Q: What does r2SCAN meta-GGA give for the La-Ru-Pd-Ga compound LaRu₆Pd₂Ga₈ (I4/mmm)?
A: The density is 9.65 g/cm³, the energy above competing phases is 23 meV/atom, the cohesive energy is 4.75 eV/atom and the states at Fermi level is 0.71 per eV per atom.

Q: What does r2SCAN meta-GGA give for ZrRuAs (zirconium ruthenium arsenide) (P-62m)?
A: The phonon-limited resistivity at 300 K along the best direction is 106.53 μΩ cm.

In experiments on La3Tl (Pm-3m), the volume is 33.75 Å³/atom (diffraction).
Task: estimate the r2SCAN meta-GGA result for La3Tl (Pm-3m).
Answer: volume 33 Å³/atom

Q: What does anisotropic Eliashberg theory in PBEsol give for YThRh₆H₂ (yttrium thorium rhodium hydride) (Fm-3m)?
A: The superconducting temperature by anisotropic Eliashberg theory is 0.8 K.

Task: estimate the derived from AMSET without the carriers' screening of phonons (r²SCAN's bands fitted to HSE06's, with spin-orbit coupling), and from the phonons' Boltzmann equation (r²SCAN) result for Au₃TaTe₄ (gold tantalum telluride) (P-43m) (temperature: 300).
Answer: peak figure of merit with electrons at 300 K for the calculated lattice 0.41

Task: estimate the r²SCAN with independent particles and HSE06's gap result for ScSCl (Pmmn).
Answer: electronic permittivity by independent particles 4.80, Abbe number 12.6, spread of the onset of absorption between polarisations 0.50 eV, limiting solar efficiency of a film 500 nm thick 1.4 % and absorption coefficient at 589 nm 0.00 per μm

Q: What does r2SCAN meta-GGA give for MgAl2 (Fd-3m)?
A: The net magnetic moment is 0.0 μB/atom.

Task: estimate the r2SCAN meta-GGA result for In3AlF6 (Pnnm).
Answer: volume 17 Å³/atom